Calculated properties

Q: What does r2SCAN+rVV10 give for hexagonal Ge2Bi2Te5 (space group No. 164) (-0.5% biaxial strain in the (0001) plane)?
A: The cell length a is 4.283 Å, the c-axis lattice parameter is 17.57 Å, the crystal density is 7.144 g/cm3, the average nearest-neighbor distance is 3.007 Å, the minimum first-shell distance around Ge is 2.976 Å and the longest Ge bond length in the first coordination shell is 2.997 Å.
In the lab, unstrained Ge2Bi2Te5 (trigonal, P-3m1) shows a = 4.281, c = 17.265 Å (87 K) and a density of 7.28 g/cm³ (87 K, from X-ray cell).

Task: estimate the PBE+D3(BJ) result for SnGe (space group No. 186).
Answer: mean atomic volume 29.4 Å³/atom

Q: What does GGA-PBEsol give for L10 NiFe (+0.5% uniaxial strain along [100])?
A: The c-axis lattice parameter is 3.524 Å, the crystal density is 8.820 g/cm3, the average nearest-neighbor distance is 2.468 Å, the minimum first-shell distance around Ni is 2.468 Å and the longest Ni bond length in the first coordination shell is 2.483 Å.
Measurements on unstrained NiFe (P4/mmm) find a = 2.533, c = 3.582 Å (diffraction). Measurements on unstrained NiFe (tetrataenite, P4/mmm) find a density of 8.275 g/cm³ (calculated from cell).

Task: estimate the MACE-MPA-0 (machine-learned potential) result for Sn3Ge3Si4 (space group No. 44).
Answer: isotropic shear modulus μ (Hill approximation) 22.62 GPa, Young's modulus (Voigt–Reuss–Hill average) 60.67 GPa, Poisson's ratio (Hill) 0.341, Vickers hardness H_V from an empirical formula 3.415 GPa, longitudinal acoustic velocity (polycrystalline average) 4.556 km/s and transverse sound velocity v_t of the polycrystalline aggregate 2.237 km/s

Q: What does DFT-LDA give for Au4O3S3 (space group C2) (+2% biaxial strain in the (001) plane)?
A: The strain energy per atom is 4.447 meV/atom and the avg. in-plane stress (+ = tension) is 2.334 GPa.

Task: estimate the MACE-MPA-0 (machine-learned potential) result for Pd2Si (space group No. 225).
Answer: isotropic shear modulus μ (Hill approximation) 44.52 GPa, Young's modulus (Voigt–Reuss–Hill average) 120.5 GPa, c11 203.8 GPa, c12 104.1 GPa and c44 41.29 GPa

Q: What does PBE+D3(BJ) give for PbSi4C7 (space group No. 174) (at 2 GPa)?
A: The mean atomic volume is 12.8 Å³/atom.

Q: What does AM05 give for Sr2InNbO6 (space group No. 38) (remark: doubtful: it includes the strain energy of another functional's geometry)?
A: The formation energy from the elements is -2.69 eV per atom.

Task: estimate the GGA-PBE result for MnFeGa2F10 (space group No. 12) (-1.5% biaxial strain in the (001) plane).
Answer: calculated energy gap 0.71 eV

Q: What does Stillinger-Weber (force field) give for CdZnSSe (space group No. 156)?
A: The frequency of the lowest Γ-point optical mode (negative values denote imaginary frequencies) is 89.44 cm-1.

Task: estimate the GGA-PBE result for SrFeNO2 (space group No. 123) (+1% biaxial strain in the (001) plane).
Answer: magnetic moment 0.42 μB/atom

Task: estimate the DFT-LDA result for Hg2SeTe (space group No. 115) (-3% uniaxial strain along [001]).
Answer: strain energy per atom 1.615 meV/atom and uniaxial stress σ (positive in tension) -0.558 GPa

Task: estimate the GFN1-xTB (tight binding) result for PbSi7C8 (space group No. 156).
Answer: effective mass of electrons 0.60 m0

Task: estimate the GGA-PBE result for Ta3NiSi4 (space group Pm).
Answer: formation energy from the elements -0.33 eV per atom

Q: What does GGA-PBE give for L12 NaPb3?
A: The incompressibility is 33 GPa.

Q: What does SCAN give for HfSi (space group No. 62) (on the lattice of TiSi)?
A: The density of states within about 0.4 eV of the Fermi energy is 0.206 states/eV per atom.